First-principles data

vdW-DF3-opt2 run on Al5C3N [P63mc], +0.5% uniaxial strain along [11-20] finished: average volume per atom = 12 Å³ per atom [expt.: unstrained Al5C3N (P63mc): volume = 11.22 Å³/atom (diffraction)]
revM06 run on cubic sodium antimonide finished: calculated electronic band gap = 2.7 eV [expt.: Na3Sb (hexagonal, Na3As type, P63/mmc): band gap = 1.1 eV (n-type)]
DFT-HSE06 run on Ca2Ag2Al [Immm] finished: min. optical phonon freq. at Γ (imag. as negative) = 84.97 cm^-1
DFT-HSE06 run on Hf3GeO8 [Pmmm] finished: average volume per atom = 12 Å³ per atom
HSE12s run on Na4H4TeSSe2 [Cm] finished: electron effective mass m* = 0.31 mₑ
DFT-PBEsol run on Ba2Zn3CdO6 [C2] finished: electron effective mass m* = 0.28 mₑ
M06 run on SrAl2C2 [P-3m1], -0.5% biaxial strain in the (0001) plane finished: calculated electronic band gap = 1.9 eV
MS-PBEl run on Pb4CdSTe4 [R-3m] (remark: doubtful: it includes the strain energy of another functional's geometry) finished: heat of formation = -0.4 eV per atom
DFT-HSE06 run on Mg4AuTl [I422] finished: average volume per atom = 23 Å³ per atom
DFT-PBEsol run on Ni2AuCu3 [P4/mmm] (remark: without LO-TO splitting) finished: highest optical phonon frequency at Γ = 265 cm^-1
r2SCAN+D3(BJ) run on WMo3Se4Te4 [P3m1] finished: a-axis lattice constant = 3.410 Å, c-axis lattice parameter = 27.21 Å, D_calc = 7.864 g cm⁻³, mean distance to the closest neighbouring atom = 2.624 Å, smallest first-neighbour distance of selenium = 2.550 Å, longest Se–neighbour distance in the first coordination sphere = 2.554 Å
TASK run on Al6As5Sb [C222] (remark: doubtful) finished: electron effective mass m* = 0.31 mₑ
evGW0@r2SCAN run on Sb4S4I3Cl [Cm] finished: calculated E_g^dir = 1.647 eV
DFT-PBEsol run on K2BrI [R-3m] finished: min. optical phonon freq. at Γ (imag. as negative) = 59.86 cm^-1
DD-PBE0 run on CdBeSSe [Pmn21] finished: calculated electronic band gap = 3.2 eV
DFT-PBEsol run on HfTa3C2As2 [P3m1] finished: elastic constant C33 = 388.2 GPa, elastic constant C44 = 189.9 GPa, Voigt-Reuss-Hill Poisson ratio ν_VRH = 0.239, longitudinal sound speed in the polycrystalline material = 5.622 km/s, transverse elastic wave velocity in the polycrystal = 3.293 km/s, Debye temperature derived from elastic moduli = 448.5 K
SevenNet-l3i5 (machine-learned potential) run on VW2C2 [Immm] finished: average volume per atom = 11 Å³ per atom
SG4 run on Ti3GaC [Pm-3m] finished: bulk modulus B_0 = 165 GPa
DFT-r2SCAN run on Mg3Pd4Zn2 [P-3m1] finished: D(E) averaged from about 0.2 eV below to about 0.2 eV above E_F = 0.302 states/eV per atom
DFT (LDA) run on NiAs-type AlAs [P63/mmc] finished: D(E) averaged from about 0.2 eV below to about 0.2 eV above E_F = 0.203 states/eV per atom, average Fermi velocity = 6.686 10⁵ m/s
DFT-r2SCAN run on Ta2AuAl [I4/mmm] finished: a-axis lattice constant = 3.912 Å, c-axis lattice parameter = 8.764 Å, D_calc = 14.50 g cm⁻³, mean distance to the closest neighbouring atom = 2.767 Å
PET-OMat-S (machine-learned potential) run on Al8CoPtNi2 [C2/m] finished: bulk modulus B_0 = 115 GPa
DFT-PBEsol run on Ca4Cl3FAt4 [I-42m] finished: calculated E_g^dir = 2.902 eV
WC run on AuCu5Ga2 [I4/mmm] finished: D(E) averaged from about 0.2 eV below to about 0.2 eV above E_F = 0.309 states/eV per atom